formula; space group; system; method; remark; result; measured
AuPbBi intermetallic; No. 156; ε_biax = +2% in the (0001) plane; r2SCAN; -; "density of electronic states g(E) within roughly 0.2 eV on either side of the Fermi level 0.374 states/eV per atom; mean Fermi velocity ⟨v_F⟩ 7.966 10⁵ m/s; ⟨σ_∥⟩ (tension positive) 0.561 GPa"; -
TiRh; P4/mmm; -; PET-OMat-S (machine-learned potential); -; atomic volume 15.0 A^3/atom; volume 14.95 Å³/atom (diffraction)
FePd7 intermetallic; No. 225; ε_biax = +0.75% in the (110) plane; LDA; -; "density of electronic states g(E) within roughly 0.2 eV on either side of the Fermi level 1.347 states/eV per atom; spin polarization near the Fermi level -27.13 %; maximum spin magnetic moment on a single atom 3.288 Bohr magnetons; MAE per atom (> 0 for easy axis) -0.002 meV/atom; E_MCA/V (easy axis positive) -0.022 MJ/m³; orbital contribution to the magnetic moment of the most magnetic element 0.073 Bohr magnetons"; -
CrMgO10Si4; No. 130; -; HSE06; -; atomic volume 12.1 A^3/atom; -
rubidium thallium chloride (Rb2TlCl5); No. 107; -; PBEsol; without LO-TO splitting; top zone-centre optical mode 284 cm-1; -
AsSb2Te4; R-3m; -; rVV10; -; atomic volume 32.1 A^3/atom; -
vanadium platinum sulfide (VPt2S6); No. 164; under 2 GPa; rev-vdW-DF2+SOC; -; "density of electronic states g(E) within roughly 0.2 eV on either side of the Fermi level 0.293 states/eV per atom; maximum spin magnetic moment on a single atom 1.233 Bohr magnetons; largest magnitude of the atomic orbital moment μ_L 0.026 Bohr magnetons"; -
Zr4Ta4SiGe3; Pm; -; PET-OMAD-S (machine-learned potential); -; lowest optical phonon frequency at Γ (imaginary shown as negative) 87.31 cm-1; -